Simulation summary

When hafnium zirconate in P-4m2, tetragonal (ε_[001] = +3%, uniaxial) is calculated with GW (G0W0 from LDA), the calculated direct gap Eg,dir is 6.196 eV.
When In2SeS in R3m, rhombohedral is calculated with PBE+D3(BJ), the compression modulus is 29 GPa.
When In3Al4P5As2 in Cm, monoclinic (shear strain of +3.6% between the [001] and [010] directions) is calculated with HSE06@PBE, the calculated direct gap Eg,dir is 1.811 eV.
When HfNbCN in R3m is calculated with PBEsol+SOC, the electronic DOS in a window of about ±0.2 eV centered on the Fermi energy is 0.321 states/eV per atom and the Fermi velocity averaged over the Fermi surface is 6.961 10⁵ m/s.
When Cs2NiO2 in I4/mmm is calculated with DFT-PBEsol, the cell volume per atom is 25 Å3/atom.
When Ca6AgIn in P-6m2, hexagonal is calculated with DFT-PBEsol, the cell volume per atom is 31 Å3/atom.
We ran mBJ on grattarolaite (Fe3PO7) in R3m (remark: not the ground state) and found that its largest atomic spin magnetic moment is 4.185 μ_B. In experiments on it, the ordered moment is 4.3 μB (rhombohedral, non-centrosymmetric, powder, for Fe).
We ran DFT-r2SCAN on BaSrHf2O6 in Imm2, orthorhombic (under 20 GPa pressure) (remark: without LO-TO splitting) and found that its maximum zone-center phonon frequency (no LO-TO splitting) is 917 cm-1.
When SiSn in P-3m1, trigonal is calculated with DFT-PBE, the elastic constant C33 is 108.9 GPa and the elastic constant C44 is 22.53 GPa.
We ran DFT-HSE06 on Al2NP in P-6m2 and found that its calculated band gap is 1.2 eV.
When LiBeAs in P4/nmm, tetragonal is calculated with DFT-PBE, the ρ is 3.446 g cm⁻³, the mean nearest-neighbour distance is 2.449 Å, the lattice parameter a is 3.752 Å, the unit-cell edge length c is 6.220 Å and the ⟨d⟩ from the Be site to its 12 NNs is 2.616 Å. In the lab, it shows a density of 3.41 g/cm³ (ZrSiS type, single crystal) and a = 3.749, c = 6.219 Å (X-ray diffraction).
We ran PET-MAD-S 1.6 (machine-learned potential) on TaWMoN3 in Amm2 and found that its E_f is -0.7 eV per atom.
We ran HSE06@PBE on InGa3Al2N6 in Pm, monoclinic (ε_[010] = +2%, uniaxial) and found that its calculated direct gap Eg,dir is 2.712 eV.
We ran DFT-r2SCAN on Ga6Al2P7As in P3m1, trigonal ((0001) biaxial strain, ε = +2.25%) and found that its strain along the (0001) plane normal is -0.789 %.
When RuMoGe2Si2 in Amm2, orthorhombic is calculated with DFT-r2SCAN (remark: doubtful: it includes the strain energy of another functional's geometry), the E_f is -0.1 eV per atom.
We ran rigid-ion Morse (force field) on SnSi2O6 in C222, orthorhombic and found that its cell volume per atom is 17 Å3/atom.